1. hexagonal RbZnSb (P6_3/mmc): PBE net magnetic moment 0.0 μB/atom
2. ZrTiO4 (P2/c): HSE06 computed band gap 4.8 eV; vs observed: ZrTiO4 (alloy, Pbcn): band gap = 3.65 eV (diffuse reflectance at room temperature)
3. Pb2MgF6 (P-3): r²SCAN+rVV10 computed band gap 5.2 eV
4. HfTe3 (P21/m): PBE net magnetic moment 0.0 μB/atom